First-principles data

[HSE06] In3P2As in I-4m2, no. 119: calculated energy gap = 1.02 eV
[TM] ScGa2 in P6/mmm, no. 191: cell volume per atom = 17.1 A^3/atom [expt.: ScGa2 (Imma): volume = 18.06 Å³/atom (diffraction)]